DFT results

Formula; Symmetry; System; expt.; Theory; Remark; Result
cubic Zr2TiAl; Fm-3m; (110) face, 9.5 Å film; -; DFT (r2SCAN); -; total magnetic moment per atom 0.42 μ_B/atom
monoclinic AgHg2InS4; Cm; (010) face, 10.3 Å film; -; DFT (LDA); -; calculated Eg^dir 0.876 eV
tetragonal Y4Au3Zn; P4/mmm; -; -; DFT (PBEsol); -; bulk modulus B0 87 GPa
rhombohedral Th2S2SeH2; R-3m; nanosheet, 2 layers; -; r²SCAN+D3(BJ); -; E_vac − E_VBM 7.45 eV
hexagonal CaLaPt4Sn2; P-6m2; Sb substituting for Sn, 1 in 8; -; DFT (r2SCAN); -; substitutional energy 0.07 eV
orthorhombic In8PAs3Sb4; Pmm2; Sn substituting for In (site 8 of 8), 1 in 16; -; DFT (PBEsol); doubtful; substitutional energy 0.58 eV
Sc2SnN; -; (11-20)-oriented film, about 10 Å thick (on the ordered crystal's own axes); -; vdW-DF3-opt2; -; DOS near EF (about ±0.2 eV) 0.504 states/eV per atom
trigonal ScAg2InO4; P-3m1; (10-10) face, 11.2 Å film; -; hybrid DFT (HSE06); -; electron affinity 4.07 eV
delafossite copper gallium oxide; R-3m; Mo substituting for Ga, 25% Mo; -; PBEsol+SOC; -; "net magnetic moment of the simulation cell (spin only) 2.995 μ_B; maximum site-projected spin moment 2.375 μ_B; maximum absolute site-resolved orbital moment m_orb 0.059 μ_B"
CdSnGePAs; P1; -; -; hybrid DFT (HSE06); -; DOS near EF (about ±0.4 eV) 0.045 states/eV per atom
Mg8Ag2In; Imm2; (010) surface, 21.3 Å film; -; DFT (r2SCAN); -; "mean distance to the closest neighbouring atom 2.854 Å; film thickness measured between the outermost atomic centers 19.69 Å; separation of the closest pair of atoms 2.716 Å"
tetragonal NaAuC2; P4/mmm; -; -; DSH; -; calculated Eg 2.41 eV
α-PbO2-type SnO2; Pbcn; Lu substituting for Sn, 25% Lu; SnO2 (Pbcn): band gap 3.74 eV (film, optical transmission); hybrid DFT (HSE06); -; "calculated largest gap near EF 2.688 eV; calculated occupied-unoccupied gap 0.441 eV; net magnetic moment of the simulation cell (spin only) 1 μ_B; maximum site-projected spin moment 0.415 μ_B"
Heusler MnFe2Si; -; Sn substituting for Mn, 1 in 8; -; DFT (r2SCAN); doubtful: the cell isn't fully relaxed; "DOS near EF (about ±0.4 eV) 0.991 states/eV per atom; spin polarisation of the electronic states near the Fermi level -4.08 %; net magnetic moment of the simulation cell (spin only) 39.02 μ_B; maximum site-projected spin moment 2.788 μ_B"
hexagonal Y3RhGa3Sn2; P-62m; (10-10) face, 18.6 Å film; -; r²SCAN+SOC; doubtful: it includes the strain energy of another functional's geometry; γ_surf 0.87 J m-2
Ba2SrAu; P4/mmm; neutral Au interstitial, 32-atom cell; -; DFT (PBEsol); -; DOS near EF (about ±0.4 eV) 0.960 states/eV per atom
gamma titanium aluminide; -; In substituting for Ti, 1 in 16; -; DFT (r2SCAN); -; "a 2.824 Å; length of lattice vector c 4.076 Å; ⟨d⟩ from the doped site to its 12 NNs 2.880 Å; relative change in volume per atom 1.241 %"
tetragonal Ti2Ir2In; P4/mbm; -; -; optB88-vdW; -; DOS near EF (about ±0.4 eV) 0.679 states/eV per atom
monoclinic Mg8YZn4; C2/m; neutral Y-site vacancy, 52-atom cell; -; DFT (r2SCAN); -; "mean outward relaxation of the nearest neighbours around the defect 0.018 Å; maximum host-atom displacement 0.146 Å"
orthorhombic MgPdGa; Pnma; (100) face, 5.8 Å film; -; DFT (PBEsol); -; DOS near EF (about ±0.2 eV) 0.480 states/eV per atom
rhombohedral Mg4Pd5Bi4; R3m; In substituting for Mg (13-fold site), 25% In; -; DFT (PBEsol); -; DOS near EF (about ±0.4 eV) 0.337 states/eV per atom
tetragonal Mg2CuAl; P4mm; -; -; MACE-MPA-0 (machine-learned potential); -; "C44 30.52 GPa; νH 0.296; longitudinal sound velocity vl (polycrystalline) 5.190 km/s; transverse wave speed cT in a polycrystalline solid 2.794 km/s; θD from the mean sound velocity 357.3 K"
orthorhombic Hf3Cr2FeAu3Si6; F222; -; -; PBEsol+DMFT; -; "largest long-lived d-shell local moment in the paramagnetic state 2.745 μ_B; largest instantaneous d-electron local moment 3.158 μ_B"
tetragonal NiAuSn4; P4/mmm; -; -; DFT (PBEsol); -; bulk modulus B0 86 GPa
orthorhombic LaAu; Pnma; (001) face, 5.9 Å film; -; DFT (r2SCAN); -; work function 2.60 eV
monoclinic Ca2IrRhO6; C2/m; -; -; r²SCAN-L; doubtful: it includes the strain energy of another functional's geometry; formation energy referenced to the Cmcm phases of CaIrO3 and CaRhO3 -0.973 meV/atom
Hf3TiS2Se6; P3m1; As substituting for Se (site 4 of 6), 1 in 18; -; DFT (LDA); doubtful: it includes the strain energy of another functional's geometry; substitutional energy 1.83 eV
La8Ru3Pt2; P-1; -; -; rev-vdW-DF2; -; DOS near EF (about ±0.4 eV) 0.681 states/eV per atom
tetragonal YScPd2; P4/mmm; -; -; PET-MAD-S 1.6 (machine-learned potential); -; lowest Γ-point phonon frequency excluding acoustic modes (imaginary reported as negative) 84.56 cm^-1
tetragonal Ta4WMn5; P4/mmm; -; -; PET-OMat-S (machine-learned potential); -; "C44 89.61 GPa; νH 0.302; longitudinal sound velocity vl (polycrystalline) 5.196 km/s; transverse wave speed cT in a polycrystalline solid 2.765 km/s; θD from the mean sound velocity 380.2 K"
orthorhombic CsNa2H3; Immm; Pb substituting for Na, 1 in 18; -; r²SCAN+rVV10; -; "net magnetic moment of the simulation cell (spin only) 1 μ_B; maximum site-projected spin moment 0.070 μ_B"
tetragonal ScHf3Ir12; P4/mmm; neutral interstitial He atom, 32-atom cell; -; vdW-DF2; -; DOS near EF (about ±0.4 eV) 0.736 states/eV per atom